Compound & Symmetry & System & measured & Theory & Remark & Volume [Å³/atom] \\
\hline
Al$_5$SiS$_4$ & I4/m & - & - & PET-OMAD-S (machine-learned potential) & - & 17 \\
CoNi$_4$La$_2$Si$_3$ & P-4m2 & - & - & DFT (r2SCAN) & - & 16 \\
Al$_3$Ni$_2$Ta & P4/mmm & - & - & DFT (r2SCAN) & - & 13 \\
trirutile VTa$_2$O$_6$ & - & +2% equibiaxial strain in (100) & unstrained VTa2O6 (P42/mnm): volume 11.05 Å³/atom (diffraction) & DFT (PBEsol) & not the ground state & 11 \\
krypton & P6$_3$/mmc & - & - & r²SCAN+D3(BJ) & - & 46 \\
Ru7Ir3 & P-6m2 & - & - & PET-OMat-S (machine-learned potential) & - & 14 \\
C$_4$H$_8$N$_{10}$O$_8$ & P-1 & -1.6% equibiaxial strain in (010) & unstrained C4H8N10O8 (P-1): volume 9.79 Å³/atom (296 K, diffraction) & r²SCAN+D3(BJ) & - & 9 \\
Al$_5$NiMoTi & P2 & - & - & DFT (r2SCAN) & - & 15 \\
anti-CdI2-type dititanium monoxide & P-3m1 & -1% uniaxial strain parallel to [1-100] & - & CHGNet 0.3.0 (machine-learned potential) & - & 12 \\
SrSi$_6$ & P4/mmm & - & - & DFT (r2SCAN) & - & 20 \\
ordered LiGaS$_{1.5}$Te$_{0.5}$ & C2 & - & - & DFT (LDA) & - & 21 \\
ordered Hf$_{0.5}$Zr$_{0.5}$SeTe & P-3m1 & +1% equibiaxial strain in (0001) & - & r²SCAN+D3(BJ) & - & 29 \\
Sn$_4$TaS$_6$Se$_4$ & P3m1 & - & - & BEEF-vdW & - & 26 \\
In$_2$AgF$_7$ & R-3m & -2.25% uniaxial strain parallel to [0001] & - & DFT (PBEsol) & - & 13 \\
InSc$_3$O & Pm-3m & +1% uniaxial strain parallel to [111] & - & DFT (r2SCAN) & - & 18 \\
Ru4Cu & Immm & - & - & PET-OMat-S (machine-learned potential) & - & 14 \\